r²SCAN+D3(BJ) run on orthorhombic LiLa4AuO8 (Cmmm), [001] axis strained uniaxially by +4.5% finished: atomic volume = 14.9 Å^3/atom; vs measured: unstrained LiLa4AuO8 (Cmmm): volume = 14.80 Å³/atom (diffraction)
revPBE run on orthorhombic Pb5SSe2Te2 (Imm2) finished: atomic volume = 32.7 Å^3/atom
RPBE run on molybdenum disulphide (MoS2), 2D form, uniaxial Δa/a_0 = +3%, with a the shortest lattice vector finished: electron affinity = 4.46 eV
HSEsol run on Au6AsPO8 (P23) finished: computed energy gap = 0.00 eV